First-principles data

Within r2SCAN+rVV10, Sn2GeSi (P-4m2) is found to have an elastic tensor component C33 of 99.39 GPa, an elastic tensor component C44 of 48.93 GPa, an isotropic Poisson ratio (VRH) of 0.240, a H_V (empirical estimate) of 5.915 GPa, a polycrystalline P-wave velocity of 4.762 km/s and a transverse sound velocity v_t of the polycrystalline aggregate of 2.785 km/s.
Within PBE+D3(BJ), 1T-hafnium diselenide is found to have an elastic tensor component C33 of 46.44 GPa, an elastic tensor component C44 of 14.38 GPa and an isotropic Poisson ratio (VRH) of 0.204.
hcp Sc (P63/mmc) was studied in PBEsol, where its elastic tensor component C33 equals 106.1 GPa, its elastic tensor component C44 equals 32.36 GPa, its isotropic Poisson ratio (VRH) equals 0.250, its polycrystalline P-wave velocity equals 5.720 km/s, its transverse sound velocity v_t of the polycrystalline aggregate equals 3.302 km/s and its θ_D^el equals 380.3 K. Experimentally, it has a C33 of 106.9 GPa (hcp, single crystal, 298 K), a C44 of 27.7 GPa (hcp, single crystal, 298 K), a Poisson's ratio of 0.279 (α), a longitudinal speed of sound of 5.57 km/s (polycrystal, transducer transit time), a transverse speed of sound of 3.07 km/s (polycrystal, transducer transit time) and a Debye temperature of 359 K (low temperature).
Within PBE+D3(BJ), Ge2SSe3 (P3m1) is found to have an elastic tensor component C33 of 33.46 GPa and an elastic tensor component C44 of 10.53 GPa.
beta-InSe (P63/mmc) was studied in PBE+D3(BJ), where its elastic tensor component C33 equals 36.37 GPa, its elastic tensor component C44 equals 8.28 GPa and its isotropic Poisson ratio (VRH) equals 0.278.
InAl3O6 (R3) (on the lattice of GaAl3O6) was studied in PBE, where its elastic tensor component C33 equals 409.2 GPa, its elastic tensor component C44 equals 120.3 GPa, its isotropic Poisson ratio (VRH) equals 0.290, its polycrystalline P-wave velocity equals 9.045 km/s, its transverse sound velocity v_t of the polycrystalline aggregate equals 4.920 km/s and its θ_D^el equals 783.5 K.
Within r2SCAN, ilmenite magnesium metastannate is found to have an elastic tensor component C33 of 247.0 GPa, an elastic tensor component C44 of 76.52 GPa, an isotropic Poisson ratio (VRH) of 0.275, a polycrystalline P-wave velocity of 6.970 km/s, a transverse sound velocity v_t of the polycrystalline aggregate of 3.882 km/s and a θ_D^el of 573.7 K.
Within PBE+D3, chalcopyrite silver gallium telluride is found to have an elastic tensor component C33 of 56.77 GPa, an elastic tensor component C44 of 21.49 GPa, an isotropic Poisson ratio (VRH) of 0.346, a polycrystalline P-wave velocity of 3.410 km/s, a transverse sound velocity v_t of the polycrystalline aggregate of 1.654 km/s and a θ_D^el of 176.4 K. Experiment gives it a longitudinal speed of sound of 2.99 km/s and a Debye temperature of 212 K (chalcopyrite).
Within rVV10, SrCdPF (P4/nmm) is found to have an elastic tensor component C33 of 70.53 GPa, an elastic tensor component C44 of 26.18 GPa, an isotropic Poisson ratio (VRH) of 0.282, a polycrystalline P-wave velocity of 4.266 km/s, a transverse sound velocity v_t of the polycrystalline aggregate of 2.351 km/s and a θ_D^el of 284.7 K.
Within WC, magnesium germanium nitride (R3m) is found to have an elastic tensor component C33 of 289.6 GPa, an elastic tensor component C44 of 47.40 GPa, an isotropic Poisson ratio (VRH) of 0.288, a polycrystalline P-wave velocity of 7.082 km/s, a transverse sound velocity v_t of the polycrystalline aggregate of 3.865 km/s and a θ_D^el of 556.4 K.
Within PBE+D3(BJ), CdHgBr2I2 (P-4m2) is found to have an elastic tensor component C33 of 14.82 GPa and an elastic tensor component C44 of 5.44 GPa.
NaLiAl2Se4 (P4/mmm) (fixed NaLiSc2Se4 cell) was studied in PBE, where its elastic tensor component C33 equals 96.38 GPa and its elastic tensor component C44 equals 24.08 GPa.
Within WC, ScInN2 (R-3m) is found to have an elastic tensor component C33 of 355.0 GPa and an elastic tensor component C44 of 84.25 GPa.
Within r2SCAN, GaAl3As3P (R3m) is found to have an elastic tensor component C33 of 160.0 GPa, an elastic tensor component C44 of 41.72 GPa, an isotropic Poisson ratio (VRH) of 0.251, a H_V (empirical estimate) of 7.119 GPa, a polycrystalline P-wave velocity of 6.111 km/s and a transverse sound velocity v_t of the polycrystalline aggregate of 3.524 km/s.
Within PBE, ScY2AlO6 (P-6m2) (on the lattice of ScIn2AlO6) is found to have an elastic tensor component C33 of 280.6 GPa, an elastic tensor component C44 of 92.16 GPa, an isotropic Poisson ratio (VRH) of 0.326, a polycrystalline P-wave velocity of 8.031 km/s, a transverse sound velocity v_t of the polycrystalline aggregate of 4.080 km/s and a θ_D^el of 590.8 K.
Mg3STe2 (I-4m2) was studied in PBE, where its elastic tensor component C33 equals 45.62 GPa, its elastic tensor component C44 equals 19.07 GPa, its isotropic Poisson ratio (VRH) equals 0.342, its polycrystalline P-wave velocity equals 4.203 km/s, its transverse sound velocity v_t of the polycrystalline aggregate equals 2.060 km/s and its θ_D^el equals 221.3 K.
ZrSSe (P3m1) was studied in PBE+D3(BJ), where its elastic tensor component C33 equals 44.33 GPa and its elastic tensor component C44 equals 8.13 GPa.
TaHf2C3 (P-3m1) was studied in PBEsol, where its elastic tensor component C33 equals 540.0 GPa, its elastic tensor component C44 equals 233.7 GPa, its polarization-averaged intraband plasma energy equals 5.166 eV, its in-plane Drude plasma frequency equals 5.182 eV, its c-axis Drude plasma frequency equals 5.134 eV and its direction-averaged ρλ equals 13.50 10⁻¹⁶ Ω m².
Within PBEsol, LiSrGaP2 (I-4m2) is found to have an elastic tensor component C33 of 106.3 GPa, an elastic tensor component C44 of 15.20 GPa, an isotropic Poisson ratio (VRH) of 0.291, a polycrystalline P-wave velocity of 4.972 km/s, a transverse sound velocity v_t of the polycrystalline aggregate of 2.701 km/s and a θ_D^el of 334.9 K.
Within r2SCAN+D3(BJ), lutetia (R-3) is found to have an elastic tensor component C33 of 177.6 GPa, an elastic tensor component C44 of 65.13 GPa, an isotropic Poisson ratio (VRH) of 0.263, a polycrystalline P-wave velocity of 5.077 km/s, a transverse sound velocity v_t of the polycrystalline aggregate of 2.880 km/s and a θ_D^el of 393.1 K. Experiment gives Lu2O3 (Ia-3) a Poisson's ratio of 0.287 (293 K). Experiment gives Lu2O3 (Mn2O3 type, Ia-3) a longitudinal speed of sound of 5.073 km/s (polycrystal, 293 K, 96% dense, resonance), a transverse speed of sound of 2.772 km/s (polycrystal, 293 K, 96% dense, resonance) and a Debye temperature of 376.1 K (polycrystal, 293 K, from elastic constants, 96% dense).
Within rVV10, WSeTe (P-3m1) is found to have an elastic tensor component C33 of 53.51 GPa, an elastic tensor component C44 of 14.91 GPa and an isotropic Poisson ratio (VRH) of 0.224.
Within rev-vdW-DF2, tin monoxide (P4/nmm) (fixed PbO cell) is found to have an elastic tensor component C33 of 11.42 GPa, an elastic tensor component C44 of 14.34 GPa and an isotropic Poisson ratio (VRH) of 0.129.
Within PBE, MoTa2 (P-3m1) is found to have an elastic tensor component C33 of 268.6 GPa, an elastic tensor component C44 of 77.77 GPa, an isotropic Poisson ratio (VRH) of 0.370, a polycrystalline P-wave velocity of 4.545 km/s, a transverse sound velocity v_t of the polycrystalline aggregate of 2.063 km/s and a θ_D^el of 267.4 K.
Within PBEsol, In2GaAlS6 (P-6m2) is found to have an elastic tensor component C33 of 152.2 GPa, an elastic tensor component C44 of 40.19 GPa, an isotropic Poisson ratio (VRH) of 0.339, a polycrystalline P-wave velocity of 5.426 km/s, a transverse sound velocity v_t of the polycrystalline aggregate of 2.681 km/s and a θ_D^el of 326.6 K.